{"formula": "CsRb2MnO4", "sg": "I-42m", "xc": "HSE", "unit cell dimension a [Å]": 6.733, "c-axis length [Å]": 7.712, "crystal density [g/cc]": 4.016, "avg. NN distance rNN [Å]": 2.144, "d_min(Cs–first shell) [Å]": 3.208, "maximum first-shell bond length around cesium [Å]": 3.880}
{"formula": "SnZn4SeTe4", "sg": "I4/mmm", "xc": "GGA-PBEsol", "E_f [eV atom⁻¹]": -0.2}
{"formula": "ZrPd5Ga", "sg": "P4/mmm", "case": "-1% uniaxial strain along [001]", "xc": "r²SCAN", "D(E) averaged from about 0.2 eV below to about 0.2 eV above EF [states/eV per atom]": 0.162, "strain-induced change in total energy [meV atom⁻¹]": 0.455, "uniaxial stress (tension positive) [GPa]": -1.224}
{"formula": "ordered Zn0.5Cd0.5S0.25Se0.75", "sg": "P-42_1m, #113", "case": "on the lattice of Mg2Zn2SSe3", "xc": "HSE", "calculated band-gap energy [eV]": 2.2}
{"formula": "FeCoPtNi", "sg": "Pmmm, #47", "case": "+0.5% uniaxial strain along [010]", "xc": "GGA-PBEsol", "maximum first-shell bond length around iron [Å]": 2.583, "average transverse strain [%]": -0.185}
{"formula": "C4H5N3O2", "sg": "P1, #1", "case": "+3% uniaxial strain along [100]", "xc": "r²SCAN+D3(BJ)", "hole effective mass (harmonic mean over directions) [m0]": 1.453, "strain-induced change in total energy [meV atom⁻¹]": -0.019, "uniaxial stress (tension positive) [GPa]": -0.059}
{"formula": "Ba3As2S8", "sg": "P-3m1, #164", "xc": "GGA-PBEsol", "Debye temperature (elastic) [K]": 234.5}
{"formula": "In2Se", "sg": "Fmm2", "xc": "HSE", "D(E) averaged from about 0.2 eV below to about 0.2 eV above EF [states/eV per atom]": 0.200, "avg. Fermi velocity vF [10⁵ m/s]": 7.867}
{"formula": "RbBr3", "sg": "R-3m, #166", "xc": "HSE", "cell volume per atom [Å³ per atom]": 53}
{"formula": "K2SrTa2O7", "sg": "I4/mmm, #139", "case": "-1% uniaxial strain along [110]", "lab value": "unstrained K2SrTa2O7 (I4/mmm): band gap 3.8 eV (powder, diffuse reflectance)", "xc": "DD-RSH-CAM", "calculated band-gap energy [eV]": 5.2}
{"formula": "SrAuNi4", "sg": "P-6m2, #187", "xc": "PET-OMat-S (machine-learned potential)", "remark": "without LO-TO splitting", "ω_max(Γ) [cm-1]": 257}
{"formula": "Cs2KTiF6", "sg": "Fm-3m", "case": "-2.25% biaxial strain in the (111) plane, other dimensions held", "xc": "GGA-PBEsol", "net magnetic moment μ [μB per atom]": 0.1}
{"formula": "AgVF6", "sg": "R-3", "xc": "PET-MAD-S 1.6+D3(BJ) (machine-learned potential)", "softest optical mode frequency at q = 0 (negative if unstable) [cm-1]": 86.36}
{"formula": "YNiSb", "sg": "F-43m, #216", "case": "-1.6% biaxial strain in the (001) plane", "xc": "r²SCAN", "hole effective mass (harmonic mean over directions) [m0]": 0.230, "strain-induced change in total energy [meV atom⁻¹]": 8.244, "mean in-plane stress σ∥ (positive = tensile) [GPa]": -3.933}
{"formula": "Zn2SnSe4", "sg": "I-4, #82", "xc": "OFR2", "hole effective mass (harmonic mean over directions) [m0]": 0.291}
{"formula": "HgAl4As4Se", "sg": "R3m, #160", "xc": "PET-OMAD-S+D3(BJ) (machine-learned potential)", "remark": "without LO-TO splitting", "ω_max(Γ) [cm-1]": 392}